Computed values

Q: What does r2SCAN give for Ca3BeN2O (space group P4/mmm)?
A: The cell volume per atom is 14 Å³/atom.

Task: estimate the r2SCAN+D3(BJ) result for orthorhombic BS (space group Fmm2).
Answer: cell volume per atom 14 Å³/atom

Task: estimate the LDA result for cubic RuBa2H6 (space group Fm-3m).
Answer: cell volume per atom 14 Å³/atom

Task: estimate the PBEsol result for orthorhombic Ag2GeTe2Se (space group Cmc21).
Answer: cell volume per atom 28 Å³/atom

Q: What does r2SCAN+rVV10 give for PdAuIn4 (space group P4/mmm)?
A: The cell volume per atom is 22 Å³/atom.

Q: What does r2SCAN+D4 give for Ag3Te2 (space group P-3m1)?
A: The cell volume per atom is 24 Å³/atom.

Task: estimate the PBEsol result for orthorhombic ordered Sn0.2Ge0.8 (space group Imma) (under biaxial strain of +1.2% in the (100) plane).
Answer: cell volume per atom 26 Å³/atom

Q: What does HSE06 give for RbCrF6 (space group R-3) (remark: doubtful)?
A: The cell volume per atom is 16 Å³/atom.

Task: estimate the r2SCAN result for cubic TlIrNbLi (space group F-43m).
Answer: cell volume per atom 16 Å³/atom

Task: estimate the PBEsol result for B2 MgLa (space group Pm-3m).
Answer: cell volume per atom 30 Å³/atom
In experiments on it, the volume is 31.17 Å³/atom (diffraction).

Task: estimate the r2SCAN result for orthorhombic GaLuCaSi (space group Amm2).
Answer: cell volume per atom 23 Å³/atom

Q: What does r2SCAN give for orthorhombic GaZnPdRh (space group Cmm2)?
A: The cell volume per atom is 14 Å³/atom.

Task: estimate the PBEsol result for orthorhombic Ni2ZrSc (space group Cmmm).
Answer: cell volume per atom 16 Å³/atom

Task: estimate the r2SCAN+SOC result for hexagonal V2TiTa3N6 (space group P-6).
Answer: cell volume per atom 10 Å³/atom

Q: What does PBEsol give for tetragonal RuLu2Ca (space group P4/mmm)?
A: The cell volume per atom is 26 Å³/atom.

Task: estimate the OFR2 result for cubic Lu2Si2O7 (space group Fd-3m).
Answer: cell volume per atom 10 Å³/atom
Measurements on Lu2Si2O7 (C2/m) find a volume of 12.51 Å³/atom (293 K, diffraction).